First-principles data

r²SCAN gives Ba2Fe3O5 (P2/m) a largest spin moment on one atom of 3.560 μB.
Measurements on unstrained FeS2 (Pnnm) find a highest zone-centre phonon of 455 cm⁻¹ (Raman scattering). PET-OMAD-S (machine-learned potential) gives marcasite FeS2 (Pnnm) (+2% biaxial strain in the (001) plane) (remark: without LO-TO splitting) a highest zone-center phonon of 439 cm-1.
As measured, LaZrNO2 (Pnma) has a band gap of 2.8 eV. MS2 predicts that LaZrNO2 (Pmma) has a computed smallest direct gap of 1.492 eV.
GGA-PBEsol predicts that CsCl-type RuAl (remark: without LO-TO splitting) has a highest zone-center phonon of 324 cm-1.
PET-OMat-S (machine-learned potential) gives TaTi2VO8 (Pmmm) (remark: without LO-TO splitting) a highest zone-center phonon of 771 cm-1.
r²SCAN predicts that BiRuTi2O6 (R3) has a computed band gap of 0.00 eV.
GGA-PBEsol predicts that Ga2Al2P3As (Pm) (+3.6% biaxial strain parallel to (100)) (remark: doubtful) has a static dielectric constant of 13.2.
revTPSS predicts that KLaZr2O6 (I-42m) (-0.8% biaxial strain parallel to (001)) has a hole mass (harmonic mean over directions) of 1.306 m_e.
PET-OMAD-S+D3(BJ) (machine-learned potential) gives Li5BiO (F-43m) (pressure: 2 GPa) a volume of 14.8 Å³/atom.
GGA-PBEsol gives Mg2CdO3 (Immm) (-3% biaxial strain in the (001) plane) an electron effective mass of 0.27 m_e.
r²SCAN predicts that KCu2CoF7 (C2/c) has a largest spin moment on one atom of 2.780 μB.
r²SCAN predicts that TiNiZn2 (Fm-3m) has a density of states within about 0.2 eV of the Fermi level of 0.471 states/eV per atom and a mean Fermi velocity of 2.989 10⁵ m/s.
GGA-PBEsol gives HfCoNiSi2 (I-4m2) (+3.6% biaxial strain parallel to (110)) a volume of 13.8 Å³/atom.
RPBE gives Co2Ni2PtSi3 (Pm) (fixed Co2Ni2GeSi3 cell) a magnetic moment of 0.20 μB/atom.
GGA-PBEsol predicts that Sr2ZrTiO6 (P4/mcc) (+2% biaxial strain in the (001) plane) (remark: doubtful) has an electron effective mass of 0.76 m_e.
GGA-PBEsol predicts that Mn2FeNi3 (Pmmm) (+4.5% shear strain between [010] and [100]) has a mean distance to the nearest neighbour of 2.445 Å, a shortest distance from Fe to its first shell of neighbours of 2.430 Å and a longest distance from Fe to its first shell of neighbours of 2.628 Å.
optB88-vdW gives Pb4Sn2P2O13 (Imm2) (fixed Pb4Sn2Sb2O13 cell) a computed band gap of 0.36 eV.
In experiments on GeO2 (P3121), the volume is 13.54 Å³/atom (298 K, diffraction). PW91 predicts that hexagonal GeO2 has a volume of 14.4 Å³/atom.
DFT-LDA gives InSn (P3m1) a density of states within about 0.2 eV of the Fermi level of 0.476 states/eV per atom and a mean Fermi velocity of 10.02 10⁵ m/s.
Experiment gives unstrained GaAs (F-43m) a volume of 22.59 Å³/atom (diffraction). Tersoff (force field) predicts that zinc blende GaAs (F-43m) (+1.5% biaxial strain parallel to (001)) has a volume of 23.0 Å³/atom.
MACE-MPA-0+D3(BJ) (machine-learned potential) predicts that GaAlAs2 (Cm) (+1.6% strain along [100], no Poisson relaxation) has an energy relative to the unstrained cell of 2.605 meV/atom and a uniaxial stress, positive in tension of 2.259 GPa.
MACE-MPA-0 (machine-learned potential) gives W2N (P42/mnm) a volume of 12.6 Å³/atom.
Experiment gives unstrained Mg3As2 (hexagonal high-temperature modification, P-3m1) a = 4.26, c = 6.738 Å. Experiment gives unstrained Mg3As2 (phase not stated) a density of 3.15 g/cm³ (298 K). GGA-PBEsol predicts that beta-Mg3As2 (P-3m1) (+2% biaxial strain in the (10-10) plane) has a lattice constant c of 6.811 Å, a density of 3.440 g/cm³, a mean distance to the nearest neighbour of 2.653 Å, a shortest distance from Mg to its first shell of neighbours of 2.608 Å, a longest distance from Mg to its first shell of neighbours of 2.970 Å and a strain normal to the (10-10) plane of -1.602 %.
DFT-LDA predicts that W2SeTe3 (P-6m2) (remark: without LO-TO splitting) has a highest zone-center phonon of 279 cm-1.